First-principles data

trigonal NbW4AlN6 (space group P3m1, No. 156), Mo substitutional on W (site 4 of 4), 25% Mo doping by GAM => N(E) within ~0.4 eV of EF 0.621 states/eV per atom
(010) monoclinic Sc2CoSiGe surface (space group C2/m, No. 12), t_film = 7.8 Å by r2SCAN => electron work function 4.1 eV
CaMgAuIn (space group Cmc21), (110) surface, 8.2 Å film by HSE06 (remark: doubtful: it includes the strain energy of another functional's geometry) => E_surf 1.0 J m⁻²
(110) tetragonal Sc5AuAl4 surface (space group P4/mmm, No. 123), t_film = 7.1 Å by HSEsol => calculated Eg 0.0 eV
TaW3 (space group Immm) by r2SCAN+rVV10+SOC => cell volume per atom 16 Å³/atom
hexagonal LuCuSi (space group P63/mmc, No. 194), La substitutional on Lu, 1 of 8 replaced by SOGGA (remark: doubtful: it includes the strain energy of another functional's geometry) => substitution energy E_sub 0.5 eV
orthorhombic Fe8Co6MnNi (space group Fmmm, No. 69) by MACE-MPA-0 (machine-learned potential) => polycrystalline transverse sound velocity 3.305 km s⁻¹, Debye temperature derived from elastic moduli 485.0 K
MgTiGa2 (space group P4/mmm), neutral Ti-on-Ga antisite, 32-atom cell by r2SCAN => mean radial shift ⟨Δr⟩ of the defect's first neighbours (negative if inward) -0.010 Å, largest atomic shift in the host crystal 0.106 Å
(100) tetragonal Ca4FeO5 surface (space group I4/m, No. 87), t_film = 3.7 Å by PBEsol => maximum local spin moment 3.350 Bohr magnetons
(100) monoclinic In5Cl3I2 surface (space group C2/m, No. 12), t_film = 19.0 Å by PBEsol => CBM depth below vacuum 3.7 eV
UBiTe (space group P4/nmm) by PBEsol+D4 => net magnetic moment μ 0.9 Bohr magnetons per atom [observed: saturation moment per atom = 0.7333 μB (single crystal, along c, 2 K, VSM magnetisation against field)]
(100) tetragonal Mo2CoNi surface (space group I4/mmm, No. 139), t_film = 5.5 Å by PBEsol => E_surf 3.1 J m⁻²
RhIn2 (space group I4/mcm), neutral B interstitial, 24-atom cell by HSE06 => N(E) within ~0.4 eV of EF 0.366 states/eV per atom
monoclinic GaAl2P3 (space group Cc, No. 9) by PET-OMAD-S (machine-learned potential) => enthalpy of formation -0.5 eV per atom
Ga4Al4As7Sb (space group Cm), neutral As vacancy (site 3 of 7), 32-atom cell, from the pure elements by r2SCAN => E_f 4.1 eV
triclinic SrCa7Ni4 (space group P1, No. 1) by PBEsol => N(E) within ~0.4 eV of EF 0.815 states/eV per atom, E_mix (ref. Ca2Ni and Sr2Ni, both C2/m) 2.839 meV/atom
CsYbI3 (space group Pnma), (001) surface, 16.6 Å film by r2SCAN => CBM depth below vacuum 2.4 eV
(101) tetragonal YNbO4 surface (space group I41/a, No. 88), t_film = 4.7 Å by HSE12s (remark: doubtful: it includes the strain energy of another functional's geometry) => E_surf 1.1 J m⁻²
trigonal TiSn2S6 (space group P-31m, No. 162) by rev-vdW-DF2 => enthalpy of formation -0.8 eV per atom
L12 Pt3Sn (space group Pm-3m), Pd substituting for Sn, 1 in 8 by HSE06 => N(E) within ~0.4 eV of EF 0.464 states/eV per atom
tetragonal Ca8AuBi5 (space group I-4, No. 82), neutral Bi vacancy (site 1 of 2), relative to the pure elements, supercell of 28 atoms by MACE-MPA-0 (machine-learned potential) => E_f 1.9 eV
tetragonal Ti5Nb2Au (space group I4/mmm, No. 139), neutral Ti vacancy (next to 2 Au, 4 Nb and 2 Ti), relative to the pure elements, supercell of 32 atoms by TM (remark: doubtful: it includes the strain energy of another functional's geometry) => E_f 2.2 eV
monoclinic Sc2Sb2SeS5 (space group Pm, No. 6) by HSE06+D3 => cell volume per atom 24 Å³/atom
orthorhombic LaCo2Pt3 (space group Cmmm, No. 65) by r2SCAN+rVV10 => net magnetic moment μ 0.7 Bohr magnetons per atom